compound & symmetry & case & method & remark & result & experimental value \\
\hline
AlGa3N4 & P-43m & - & DFT-LDA & doubtful: it includes the strain energy of another functional's geometry & alloy formation enthalpy from the F-43m parent compounds GaN and AlN -1.967 meV/atom & - \\
ordered SnS1.5Se0.5 & - & 2D sheet & GGA-PBEsol & - & E_vac − E_VBM 6.16 eV & - \\
GaAl3As3Bi & #160 & neutral gallium monovacancy, simulation box of 32 atoms & r2SCAN+rVV10 & doubtful: the moment doesn't fit the electron count, so bands are partly filled on this k-mesh & net μ_spin per cell 1.222 Bohr magnetons; maximum local spin moment 0.182 Bohr magnetons & - \\
Fe2TeO6 & P42/mnm & neutral O vacancy (site 1 of 2), 36-atom cell & GGA-PBE & not the ground state & mean outward relaxation of the nearest neighbours around the defect 0.081 Å; largest displacement of a host atom 0.237 Å & - \\
ordered Sn0.5Si0.5O2 & #65 & (010)-oriented surface, film thickness 6.4 Å & r²SCAN & - & E_vac − E_VBM 7.84 eV & - \\
Pd2LaGe2 & #139 & (100)-oriented surface, film thickness 6.6 Å & GGA-PBE & - & E_surf 1.17 J/m² & - \\
Mg4CdO5 & Immm & - & DFT-LDA & - & calculated VBM–CBM gap 2.45 eV & - \\
MoNbTa2C3 & #6 & - & PET-OMat-S (machine-learned potential) & - & VRH shear modulus G 115.4 GPa; modulus of elasticity (Hill average) 302.3 GPa; highest Γ-point phonon frequency of the simulation cell 684.2 cm⁻¹; alloy formation enthalpy from the R3m parent compounds Ta2Nb2C3 and Ta2Mo2C3 -1.123 meV/atom & - \\
WMo2Ta2HfC6 & #6 & - & LDA (VWN) & doubtful: it includes the strain energy of another functional's geometry & alloy formation enthalpy from the Pm parent compounds HfTa2Mo3C6 and HfTa2W3C6 -2.395 meV/atom & - \\
Al2NP & #156 & (11-20)-oriented surface, film thickness 5.2 Å & revPBE & - & E_vac − E_VBM 5.31 eV & - \\
W3NbS4Se4 & #6 & neutral sulfur antisite on the tungsten site (site 1 of 3), simulation box of 24 atoms & PBE+D3(BJ) & - & mean outward relaxation of the nearest neighbours around the defect 0.045 Å; largest displacement of a host atom 0.160 Å & - \\
BN & F-43m & Si substituting for N, 1 in 27 & r2SCAN+D4 & - & maximum local spin moment 0.191 Bohr magnetons & - \\
Zr2CN & #166 & - & GGA-PBE & - & atomic volume 12.5 Å3/atom & - \\
corundum-type In2O3 & R-3c & (0001) surface, 9.8 Å film & HSE06@PBE & - & E_vac − E_VBM 7.48 eV & In2O3 (Ia-3): ionisation energy = 8.15 eV \\
wurtzite GaP & P63mc & (10-10) surface, 10.0 Å film & HSE06@PBE & - & calculated minimum vertical band gap 2.251 eV & GaP (wurtzite, P63mc): band gap = 2.13 eV (nanostructure, 4 K) \\
ordered Y2Mg0.5Zn0.5S4 & #216 & phosphorus at the sulfur position (next to 1 Zn), 6.25% P-doped & r²SCAN & - & net μ_spin per cell 0.998 Bohr magnetons; maximum local spin moment 0.330 Bohr magnetons & - \\